Computed values

We ran GGA-PBEsol on AlFe2BiO6 (No. 123) (remark: doubtful) and found that its ΔHf is -1.12 eV/atom.
When Cu3Pt2Ni (No. 47) is calculated with EAM (force field), the mean atomic volume is 12.2 Å³ per atom.
We ran HSE06 hybrid DFT on YP5 (No. 11) ([100] axis strained uniaxially by +1%) and found that its mean atomic volume is 20.3 Å³ per atom.
When C6H16ClIN2Zn (No. 15) (pressurized to 2 GPa) is calculated with r2SCAN+D3(BJ), the mean atomic volume is 9.3 Å³ per atom. When C6H16ClIN2Zn (C2/c) at ambient pressure is measured, the volume is 10.90 Å³/atom (100 K, diffraction).
When CuAuY2 (No. 26) (lattice parameters set to La2AuCu values) is calculated with HSEsol, the DOS near EF (about ±0.2 eV) is 0.645 states/eV per atom.
When ordered CdS0.8Se0.2 (No. 87) ([001] axis strained uniaxially by +2%) is calculated with mBJ, the optical absorption threshold at 10 per micron is 3.353 eV, the reflectance (589 nm) is 21.58 %, the n at 589 nm is 2.735, the extinction coefficient k at 589 nm is 0.002, the n at 193 nm is 1.765 and the extinction coefficient k at 193 nm is 1.753.
When Bi2LaO4Cl (No. 123) (+0.5% (001) biaxial strain) is calculated with HSE06 hybrid DFT, the calculated minimum vertical band gap is 2.660 eV, the directional harmonic mean hole mass ⟨1/mh*⟩⁻¹ is 0.959 m0 and the optical transition energy (median) is 7.438 eV. In the lab, unstrained Bi2LaO4Cl (P21/c) shows a band gap of 2.79 eV (powder, optical absorption edge).
When AgCo7 (No. 225) is calculated with HSE06 hybrid DFT, the net spin moment is 1.80 μB/atom.
When SrSc2TiO6 (P4/mmm) is calculated with HSE06 hybrid DFT, the ΔHf is -2.57 eV/atom.
We ran PET-MAD-S 1.6 (machine-learned potential) on Ta2Ca2O7 (No. 227) ([111] axis strained uniaxially by +1.6%) and found that its strain energy per atom is 2.606 meV/atom and its uniaxial normal stress (compression negative) is 4.127 GPa.
When CuAu3Sc4 (No. 123) (+0.75% (001) biaxial strain) is calculated with vdW-DF-cx, the DOS near EF (about ±0.2 eV) is 0.759 states/eV per atom.
When CdTe (No. 160) is calculated with PBE0-1/3, the compression modulus is 42 GPa. As measured, CdTe (phase not stated) has a bulk modulus of 42.4 GPa (298 K, adiabatic, from measured elastic constants).
When NbTiSn2Se8 (C2/m) is calculated with HSE06 hybrid DFT, the calculated band-gap energy is 0.00 eV.
We ran r2SCAN meta-GGA on Ni2Ag2W (No. 12) (-1% (001) biaxial strain) and found that its calculated band-gap energy is 0.00 eV.
We ran MACE-MPA-0 (machine-learned potential) on CoLa2CaSrTe2O12 (No. 146) and found that its min. optical phonon freq. at Γ (imag. as negative) is 87.35 1/cm.
We ran DFT-LDA on MoTiTa2Si4 (No. 25) ([010] axis strained uniaxially by -0.5%) and found that its DOS near EF (about ±0.2 eV) is 0.419 states/eV per atom, its strain energy per atom is 0.169 meV/atom and its uniaxial normal stress (compression negative) is -1.102 GPa.
We ran HSE06 hybrid DFT on Zn2SiO4-V (No. 74) (-1.5% (001) biaxial strain) and found that its longest Si bond length in the first coordination shell is 1.686 Å and its relative change in the (001) interplanar spacing is 2.027 %.
We ran SevenNet-0 (machine-learned potential) on Zn3Pd2 (No. 164) (+2% (0001) biaxial strain) and found that its strain energy per atom is 6.375 meV/atom and its average in-plane stress (σxx + σyy)/2 (tensile > 0) is 3.079 GPa.
When GeBr4 (No. 15) (pressurized to 8 GPa) is calculated with EV93, the electron effective mass m* is 1.13 m0.
We ran GGA-PBEsol on MoMgF6 (No. 148) and found that its mean atomic volume is 15.1 Å³ per atom.
We ran GGA-PBEsol on AlZr3N (No. 63) ([001] axis strained uniaxially by -1.5%) and found that its DOS near EF (about ±0.2 eV) is 0.631 states/eV per atom, its strain energy per atom is 2.607 meV/atom and its uniaxial normal stress (compression negative) is -3.285 GPa.
We ran r2SCAN meta-GGA on WN (No. 186) (+0.8% (0001) biaxial strain) and found that its mean atomic volume is 10.3 Å³ per atom. Experimentally, unstrained WN (P-6m2) has a volume of 10.23 Å³/atom (diffraction).
We ran LAK on AgIr2LiO6 (No. 146) (remark: doubtful: it includes the strain energy of another functional's geometry) and found that its ΔHf is -0.91 eV/atom.
We ran HSE06+D3(BJ) on ReMo4S9Te (No. 8) (-0.8% (001) biaxial strain) and found that its DOS near EF (about ±0.4 eV) is 0.257 states/eV per atom and its spin polarization ratio near the Fermi energy is 7.13 %.